B1 scandium monosulfide
functional: LDA
density of states within about 0.2 eV of the Fermi level: 0.543 states/eV per atom
mean Fermi velocity: 7.104 10⁵ m/s

orthorhombic TiAl (titanium aluminide) in Pmmm, No. 47, (110) surface plane, 7.1 Å thick film
functional: AM05
density of states within about 0.2 eV of the Fermi level: 1.089 states/eV per atom

In2AlN3 in Cmc21, (100) surface, 10.3 Å film
functional: PBE
ionization energy: 5.15 eV

InP (indium phosphide), (110) surface plane, 12.6 Å thick film
functional: HSE06@PBE
electron affinity: 3.96 eV
expt.: electron affinity = 4.4 eV ((110) face, derived from the photoelectric threshold)

monoclinic B5N2P2As in Cm, No. 8, neutral vacant B site (VB) (site 2 of 5), relative to the pure elements, supercell of 40 atoms
functional: PET-OMat-S (machine-learned potential)
defect formation energy: 0.74 eV

tetragonal tin monoxide, neutral vacant Sn site (VSn), 32-atom supercell
functional: r²SCAN+rVV10
density of states within about 0.4 eV of the Fermi level: 0.104 states/eV per atom

monoclinic SnPb2S2Te in C2, No. 5
functional: PBE
remark: doubtful: the gap is so narrow that the bands may be crossed or inverted
computed band gap: 0.13 eV

β-tin silicon, neutral monovacancy (VSi), relative to the pure elements, supercell of 32 atoms
functional: PBEsol
defect formation energy: 1.11 eV
expt.: Si (Fd-3m): vacancy formation energy = 3.6 eV (EPR)